Computed values

| crystal | symmetry | experiment | functional | remark | V/N [Å³ per atom] |
|---|---|---|---|---|---|
| WRh₂Cu | I4/mmm | - | PET-OMAD-S (machine-learned potential) | - | 13.4 |
| Ga₃AlN₂P₂ | Cm | - | PBEsol | - | 15.5 |
| LaZn₂In | Pmma | - | SevenNet-0 (machine-learned potential) | - | 22.6 |
| ordered Mo₀.₇₅W₀.₂₅Se₂ | Imm2 | - | r²SCAN+D3(BJ) | - | 20.5 |
| MgRu₂Al₃ | P4/mmm | - | PBEsol | - | 14.7 |
| Ca₂SiSe₄ | Cmmm | - | PET-OMat-S (machine-learned potential) | - | 27.8 |
| K₃F₂Br | Immm | - | WC | - | 25.0 |
| TaW₃Mo₂ | P4/mmm | - | optB88-vdW | - | 16.3 |
| BiSb | R3m | - | PBEsol | - | 32.4 |
| TaRu₂RhAl₂ | P4mm | - | PBEsol | - | 14.1 |
| ordered CaSe₀.₈Te₀.₂ | I4/m | - | PET-MAD-S 1.6 (machine-learned potential) | - | 27.5 |
| ScVIr6 | P4/mmm | - | PET-OMat-S (machine-learned potential) | - | 14.7 |
| HfSSe | P2₁/m | - | rev-vdW-DF2 | - | 23.5 |
| TiNb₂Ru₃ | P4/mmm | - | r2SCAN | - | 15.3 |
| AgAlSe2 | P-4m2 | AgAlSe2 (I-42d): volume = 23.83 Å³/atom (diffraction) | HSE06 | - | 24.7 |
| CoGe | Pnma | - | r²SCAN+rVV10 | - | 12.7 |
| CaAlSi | I4₁md | - | r2SCAN | - | 22.0 |
| ordered HfAs₀.₅P₀.₅ | R3m | - | PBEsol | - | 18.3 |
| B2 LaAg | - | volume = 26.58 Å³/atom (diffraction) | r2SCAN | - | 27.8 |
| HfSb₂ | Pnnm | volume = 24.00 Å³/atom (diffraction) | r2SCAN | - | 24.3 |
| Ca₂OCl₂ | P3̄m1 | - | r²SCAN+D3(BJ) | - | 20.8 |
| HfZr7S4 | Cm | - | PET-OMat-S (machine-learned potential) | - | 20.3 |
| BaGa₃ | P6₃/mmc | - | PET-OMat-S (machine-learned potential) | - | 26.9 |
| TaNbO₅ | Cm | - | r2SCAN | doubtful: it relaxed to a cell whose proportions differ from the given one's by over 8% | 17.3 |
| MoIr₅ | Amm2 | - | PBEsol | - | 14.2 |
| V₉Ir | C2/m | - | PBEsol | - | 12.9 |
| LaNiIn | P6̄2m | - | r2SCAN | - | 22.3 |
| PtS₂ | P6₃mc | PtS2 (P-3m1): volume = 18.26 Å³/atom (diffraction) | r²SCAN+D3(BJ) | - | 19.1 |
| ZrIr | Cmcm | ZrIr (Pm-3m): volume = 18.26 Å³/atom (diffraction) | PET-MAD-S 1.6 (machine-learned potential) | - | 18.4 |
| CdSnBiSb | I212121 | - | PBEsol | - | 35.8 |
| Mg₂Al₃InTe₈ | Pm | - | r2SCAN | - | 33.6 |
| BaTlAs | P3m1 | - | PET-OMat-S (machine-learned potential) | - | 35.0 |